- CuO2Pt (space group Pmmm, #47): r2SCAN cell volume per atom 12 Å3/atom
- LiScAl2 (space group F-43m): r2SCAN cell volume per atom 17 Å3/atom
- thallium antimony disulfide (space group Cm, #8): r2SCAN cell volume per atom 26 Å3/atom [experimental value: TlSbS2 (P-1): volume 26.66 Å³/atom (diffraction)]
- CdCo2O4 (space group Fd-3m): r²SCAN+U cell volume per atom 10 Å3/atom
- Al6Ge2Ra (space group I4/mmm, #139): r2SCAN cell volume per atom 21 Å3/atom
- hafnium carbodiimide (space group C2/m, #12): r²SCAN+D4 cell volume per atom 13 Å3/atom
- CaMgN4Zr2 (space group R-3m, #166): r2SCAN cell volume per atom 12 Å3/atom
- O10Pb2RbTa3 (space group Amm2, #38): r2SCAN cell volume per atom 15 Å3/atom